LaAlTa$_2$O$_8$ (space group No. 3)
functional: PBEsol
calculated minimum vertical band gap: 3.697 eV

In$_3$GaP$_4$ (space group No. 215), -1.2% isotropic strain within the (111) plane
functional: HSE06@PBE
calculated minimum vertical band gap: 1.403 eV
experiment: In0.75Ga0.25P (P63mc): band gap = 1.6 eV (nanostructure, 10 K, photoluminescence assigned to band-to-band emission)